{"compound": "Ba3HfTiMnO9", "space_group": "P3m1", "method": "AM05", "largest spin moment on one atom [μB]": 2.574}
{"compound": "BaVSn2F8", "space_group": "P-1", "system": "(010) slab, d_slab = 16.5 Å", "method": "DFT (PBEsol)", "largest spin moment on one atom [μB]": 2.194}
{"compound": "NaCeSe2", "space_group": "R-3m", "method": "HSEsol", "largest spin moment on one atom [μB]": 0.987}
{"compound": "MnCu4In", "space_group": "P6_3mc", "system": "(10-10) slab, d_slab = 12.7 Å", "method": "DFT (r2SCAN)", "remark": "doubtful: the result may have an error that comes from the set-up or the analysis", "largest spin moment on one atom [μB]": 4.357}
{"compound": "VSn4Se10", "space_group": "C2/m", "method": "HSE06+D3(BJ)", "largest spin moment on one atom [μB]": 1.886}
{"compound": "RbFeS2", "space_group": "Immm", "method": "DFT (r2SCAN)", "largest spin moment on one atom [μB]": 3.320, "experiment": "RbFeS2 (C2/c): ordered moment = 1.83 μB (for Fe)"}
{"compound": "CsMnInCl6", "space_group": "P312", "system": "(11-20) surface, 6.5 Å film", "method": "vdW-DF2", "largest spin moment on one atom [μB]": 4.368}
{"compound": "K3Ir2O6", "space_group": "R-3", "system": "Vac_Ir⁰ center (site 1 of 3), simulation box of 44 atoms", "method": "DFT (PBEsol)", "remark": "doubtful: differences from other cells or methods may come from unequal k-meshes, smearings or other settings", "largest spin moment on one atom [μB]": 0.812}